Simulation summary

Task: estimate the PBE0 result for LuAu₂ (I4/mmm, tetragonal).
Answer: volume 20 Å³ per atom

Task: estimate the BLYP result for chalcopyrite MnGeAs₂.
Answer: spin moment of Mn 3.77 μB

Q: What does r2SCANh give for NiAs-type NiS?
A: The calculated band gap is 1.9 eV.
Measurements on it find a band gap of 0.15 eV (hexagonal NiAs-type, low-temperature phase, single crystal, optical reflectivity).

Task: estimate the LAK result for alpha-CdSO₄.
Answer: volume 12 Å³ per atom
As measured, CdSO4 (Pmn21) has a volume of 12.12 Å³/atom (diffraction).

Task: estimate the B3LYP result for monoclinic GeP (geometry optimized at the r²SCAN+rVV10 level) (remark: it relaxed far from the starting structure).
Answer: calculated band gap 1.6 eV
As measured, it has a band gap of 0.9 eV.

Q: What does an optimally tuned hybrid with spin-orbit coupling give for Bi3O4Cl (C2/c) (on the r2SCAN structure)?
A: The calculated band gap is 3.7 eV.
As measured, Bi3O4Cl (C2/c) has an optical gap of 2.79 eV (at an unstated temperature, on a powder).

Task: estimate the r2SCAN+rVV10 result for Li2B4O7 (I41cd).
Answer: volume 9 Å³ per atom
In experiments on it, the volume is 8.85 Å³/atom (diffraction).

Task: estimate the optB88-vdW result for D022 TiAl₃.
Answer: volume 16 Å³ per atom

Task: estimate the revTPSS result for neighborite (NaMgF₃).
Answer: bulk modulus 70 GPa
Measurements on NaMgF3 (Pnma) find a bulk modulus of 75.6 GPa (single crystal, Brillouin scattering).

Q: What does revPBE give for Pd?
A: The lattice constant a is 3.971 Å.
When Pd (Fm-3m) is measured, a = 3.89 Å (fcc, 298 K).

Task: estimate the DFT-HSE06 result for Fe2P-type Pd₂Ge.
Answer: net moment 0.1 μB per atom

Task: estimate the optB86b-vdW result for HfAg (P4/nmm, tetragonal).
Answer: lattice constant a 3.412 Å and lattice constant c 6.567 Å

Q: What does vdW-DF2 give for ZrSiS (P4/nmm, tetragonal) (remark: without LO-TO splitting)?
A: The top optical phonon is 319 cm⁻¹.
Experimentally, it has a highest zone-centre phonon of 347 cm⁻¹ (tetragonal PbFCl-type, single crystal, 300 K, Raman spectroscopy).

Task: estimate the vdW-DF3-opt2 result for spinel HgCr₂Se₄.
Answer: energy of formation -0.4 eV per atom

Task: estimate the DFT-HSE06 result for chalcopyrite AgGaS₂ (remark: the highest of several in any direction).
Answer: LO phonon at Γ 394 cm⁻¹

Task: estimate the revPBE+D3 result for La₁₀OSe₁₄ (I4₁/acd, tetragonal).
Answer: energy of formation -2.2 eV per atom

Task: estimate the SCAN result for alpha-Ti₃AlC₂.
Answer: longitudinal speed of sound 9.07 km/s, transverse speed of sound 5.68 km/s and Debye temperature 799 K
Measurements on Ti3AlC2 (P63/mmc) find a longitudinal speed of sound of 8.88 km/s (polycrystal, ultrasonic pulse-echo), a transverse speed of sound of 5440 m/s (312 MAX phase) and a Debye temperature of 765 K (312 MAX phase, calorimetric).

Task: estimate the BLYP result for CsMnBr₃ (P6₃/mmc, hexagonal) (remark: in its own antiferromagnetic order).
Answer: net moment 0.0 μB per atom

Task: estimate the vdW-DF2 result for AlB2-type UB₂.
Answer: lattice constant a 3.161 Å and lattice constant c 4.158 Å
Measurements on it find a = 3.14, c = 3.99 Å (hexagonal).

Q: What does DFT-HSE06 give for half-Heusler MnNiSb (F-43m)?
A: The calculated band gap is 0.0 eV.
Measurements on it find a band gap of 0 eV (C1_b half-Heusler, metallic, no gap).

Q: What does LC-ωPBE give for laurite (RuS₂) (r²SCAN-relaxed geometry)?
A: The calculated band gap is 6.6 eV.
As measured, RuS2 (Pa-3) has a band gap of 1.3 eV.

Task: estimate the SCAN result for L12 TaRh3 (Pm-3m).
Answer: net moment 0.0 μB per atom

Task: estimate the DFT-PBE result for Ag₂Nb(S₂)(P₂S₆) (Pnma, orthorhombic).
Answer: lattice constant a 12.511 Å, lattice constant b 26.872 Å and lattice constant c 6.891 Å
Measurements on it find a = 12.219, b = 26.372, c = 6.752 Å (diffraction, on the paper's own axes).

Task: estimate the DFT (LDA) result for orthorhombic BeSiN₂ (Pna2₁, orthorhombic).
Answer: volume 8 Å³ per atom
Measurements on BeSiN2 (Pna21) find a volume of 8.36 Å³/atom (diffraction).

Q: What does BLYP give for CuSiO3·H2O (R-3)?
A: The energy of formation is -1.6 eV per atom.
As measured, it has a formation enthalpy of -324.8 kcal/mol for CuSiO3(H2O) (dioptase).

Task: estimate the rVV10 result for L10 TiRh.
Answer: lattice constant a 2.986 Å and lattice constant c 3.420 Å
Experiment gives it a = 2.988, c = 3.35 Å (diffraction).

Task: estimate the r2SCAN+D4 result for Cr₂GaC (P6₃/mmc, hexagonal).
Answer: spin moment of Cr 1.81 μB

Task: estimate the HISS result for tetragonal BaWO₄ (r²SCAN-relaxed geometry).
Answer: calculated least direct gap 7.17 eV

Q: What does DFT (LDA) give for CsCl-type ErAu?
A: The lattice constant a is 3.470 Å.
In the lab, ErAu (Pm-3m) shows a = 3.527 Å (diffraction).

Task: estimate the HSE06+D3 result for ZnSe.
Answer: highest phonon at Γ with LO-TO splitting 262 cm⁻¹ and LO phonon at Γ 262 cm⁻¹
As measured, it has a zone-centre LO phonon of 252 cm⁻¹.

Q: What does G0W0 from HSE06 give for B1 BaTe (geometry optimized at the r²SCAN+rVV10 level)?
A: The calculated band gap is 3.2 eV.

Q: What does optB86b-vdW give for CsTmCdTe₃ (Cmcm, orthorhombic)?
A: The volume is 36 Å³ per atom.
In experiments on it, the volume is 36.54 Å³/atom (293 K, diffraction).